Computed values

| formula | symmetry | theory | cell volume per atom [Å3/atom] | expt. |
|---|---|---|---|---|
| MnNi2RhN (manganese nickel rhodium nitride) | P4/mmm | r2SCAN | 11.0 | - |
| LaCe2YP4 (lanthanum cerium yttrium phosphide) | P2/m | r2SCAN | 25.6 | - |
| Sr2Ga2F10·H2O | Cmce | r2SCAN | 12.0 | volume 12.03 Å³/atom (295 K, diffraction) |
| Ag5Br6 (silver bromide) | C2/m | r2SCAN+rVV10 | 24.6 | - |
| Sr-Ni compound Sr2Ni | C2/m | r2SCAN+rVV10 | 36.6 | - |
| Ba2BiPuO6 (barium bismuth plutonium oxide) | C2/m | r2SCAN+U | 16.9 | - |
| Y-Fe compound YFe3 | P6_3/mmc | r2SCAN | 15.8 | - |
| Sm2DyErN4 | P2/m | r2SCAN | 15.2 | - |
| TbCoSi2 (terbium cobalt silicide) | Cmcm | r2SCAN | 16.1 | volume 16.27 Å³/atom (diffraction) |
| La2YScO6 | P21/c | r2SCAN | 14.3 | - |
| LaNi4Al6 | P-6m2 | r2SCAN | 15.0 | - |
| Zr-Pt-Al compound ZrPt2Al4 | Pnma | r2SCAN | 16.5 | - |
| Mg6AuIn | P-6m2 | r2SCAN | 20.4 | - |
| Ca-Ir-Al compound CaIrAl6 | P4/mmm | r2SCAN | 19.2 | - |
| Sc2Fe | C2/m | r2SCAN | 20.2 | - |
| CsKTeF6 | P3 | r2SCAN | 20.0 | - |
| La-Rh-Au compound La2Rh2Au | P4/mbm | r2SCAN | 22.3 | - |
| La-Ag-Ga compound La5AgGa2 | I4/mcm | r2SCAN | 30.5 | - |
| SrZrBi3 | Pbcm | r2SCAN+rVV10 | 31.5 | - |
| Mg-Pd-Cu compound Mg12PdCu6 | Im-3 | r2SCAN | 17.5 | - |
| PbSbO2Br | Cmcm | r2SCAN | 20.2 | - |
| Mn3OCl5 | P-1 | r2SCAN+U+rVV10 | 20.7 | - |
| LaCoF5 | C2/c | r2SCAN+U | 16.4 | - |
| C16H15NO2 | P-1 | r2SCAN+rVV10 | 9.2 | - |
| Y3RuGa3Sn2 | P-62m | r2SCAN | 21.9 | - |
| Rb3CrNp3Se8 (rubidium chromium neptunium selenide) | R-3m | r2SCAN+rVV10 | 31.7 | - |
| BiCo2F9 (bismuth cobalt fluoride) | C2 | r2SCAN+U | 13.7 | - |
| SrY2S4 (strontium yttrium sulfide) | Fd-3m | r2SCAN+rVV10 | 28.2 | - |
| FeCrF5 (iron chromium fluoride) | P-1 | r2SCAN+U | 12.7 | - |
| CaLa2In3Te6 | C2/m | r2SCAN+rVV10 | 34.5 | - |
| Sc-In-Al compound ScIn2Al | P4/mmm | r2SCAN | 20.7 | - |
| C15H12FN3O | P2_1 | r2SCAN+rVV10 | 9.4 | - |